Computed values

| Compound | Symmetry | Case | Functional | Result | measured |
|---|---|---|---|---|---|
| CoSiF6 | No. 12 | double counting: following, kelvin: 600 | PBEsol+DMFT at 600 K, paramagnetic | paramagnetic bandgap E_g calculated with DMFT 6.1 eV; largest long-lived local moment of the paramagnet along a single axis from dynamical mean-field theory 2.9 Bohr magnetons; largest unscreened (instantaneous) local moment along one axis within DMFT 2.96 Bohr magnetons | - |
| Mg(ClO4)2 | No. 14 | - | r²SCAN+rVV10 | enthalpy of formation -0.59 eV per atom | formation enthalpy = -588.3 kJ/mol (298 K) |
| PaNiOs intermetallic | No. 74 | - | r²SCAN | net spin moment 0.00 Bohr magnetons per atom | - |
| W7Os3B2C6 | No. 156 | - | r²SCAN | cell volume per atom 10.9 A^3/atom | - |
| ZnIn2SnN4 | Pm | - | HSE06 | calculated bandgap 0.21 eV | - |
| Cs2AgTeCl | No. 187 | - | r²SCAN | cell volume per atom 39.9 A^3/atom | - |
| zinc indium sulfide Zn3In2S6 | No. 156 | spin polarization neglected | r²SCAN+rVV10 | cell volume per atom 21.1 A^3/atom | Zn3In2S6 (P3m1): volume = 22.29 Å³/atom (diffraction) |
| La3Sb2Te3 | No. 193 | - | PBE | mass per unit volume 6.67 g cm⁻³; decomposition energy (negative if stable) 115 meV atom⁻¹; cohesive energy 4.43 eV per atom; electronic DOS g(E_F) 0.77 per eV per atom | - |
| chromium oxide CrO3 | No. 8 | - | r²SCAN+rVV10 | mass per unit volume 3.30 g cm⁻³; decomposition energy (negative if stable) 110 meV atom⁻¹; cohesive energy 4.66 eV per atom | CrO3 (Ama2): density = 2.74 g/cm³, cohesive energy = 1733.6 kJ/mol, or 4.4919 eV per atom (standard enthalpy of atomisation at 298 K) |
| cesium potassium gadolinium hydride Cs2KGdH6 | No. 225 | - | PBE | maximum magnetic moment on an individual atom 6.76 Bohr magnetons; saturation magnetisation μ_0M_s 0.35 T; magnetic energy difference ΔE = E_other − E_FM (lowest-energy other order) 0.0 meV per magnetic atom | - |
| sodium lutetium fluoride NaLuF4 | No. 141 | - | PBEsol, fully quasi-harmonic | average linear CTE at 300 K from full quasi-harmonic PBEsol calculations 32.8 ppm/°C | - |
| CsAuCl2 | I4/mcm | - | HSE06 | calculated bandgap 4.33 eV | - |
| KCa(CO3)F | No. 187 | - | HSE06 | net spin moment 0.00 Bohr magnetons per atom | - |
| calcium tantalum molybdenum oxide Ca3Ta2Mo2O12 | No. 6 | - | r²SCAN+U | enthalpy of formation -2.97 eV per atom | - |
| lanthanum zinc vanadium oxide La2ZnVO6 | No. 14 | - | r²SCAN+U | mass per unit volume 6.70 g cm⁻³ | - |
| sodium silver gallium oxide NaAg4GaO4 | No. 20 | - | r²SCAN | net spin moment 0.00 Bohr magnetons per atom | - |